DFT results

CaSrNCl (space group R3m) by r2SCAN → ρ 3.517 g cm⁻³, mean nearest-neighbour (NN) spacing 2.627 Å, unit-cell parameter a 3.763 Å, c lattice constant 20.46 Å, shortest Ca–X distance (X any atom) 2.481 Å
ordered AuIn₀.₅Al₀.₅Te₂ (space group I4̄) by HSE12+SOC → theoretical band-gap energy 0.62 eV
MgHfPtPd (space group F-43m) by PBEsol → atomic volume 16.7 Å³ per atom
YLaO₄ (space group Cm) by PET-OMat-S+D3(BJ) (machine-learned potential) → lowest optical phonon frequency at Γ (imaginary shown as negative) 114.2 cm^-1, isotropic average of the lattice thermal conductivity tensor at 300 K 7.234 W m⁻¹ K⁻¹, average lattice thermal conductivity of the isotopically pure crystal at 300 K 7.237 W m⁻¹ K⁻¹
ordered KCuSe₀.₂₅S₀.₇₅ (space group Imm2), (010) plane strained biaxially by -1.2% by N12 → atomic volume 21.5 Å³ per atom
MgLiNaCl₄ (space group P2/m) by B3LYP (remark: doubtful: it includes the strain energy of another functional's geometry) → enthalpy of mixing ΔH_mix from the Cmmm end members Li₂MgCl₄ and Na₂MgCl₄ -1.051 meV per atom
GaAgPdBa (space group R3m) by r2SCAN → density of states within about 0.2 eV of the Fermi energy 0.557 states/eV per atom, Fermi velocity averaged over the Fermi surface 5.663 10⁵ m/s
B₅N₃PAs (space group Imm2) by GFN1-xTB (tight binding) → lowest optical phonon frequency at Γ (imaginary shown as negative) 169.2 cm^-1
wurtzite ZnTe (space group P63mc), +1.2% biaxial strain in the (0001) plane by GW (G0W0 from r2SCAN) → theoretical smallest valence-to-conduction band gap at the same k-point 2.438 eV; vs measured: ZnTe (P63mc): band gap 2.3 eV (nanostructure, micro-photoluminescence of single nanowires at room temperature)
MgVSn (space group P4/nmm), at 4 GPa by r2SCAN → density of states within about 0.2 eV of the Fermi energy 0.570 states/eV per atom
TiPtS4 (space group P-3m1) by HSE06+D3(BJ) → atomic volume 18.0 Å³ per atom
YNiZnSi2 (space group I-4m2) by PBEsol+DMFT → theoretical band-gap energy 0.00 eV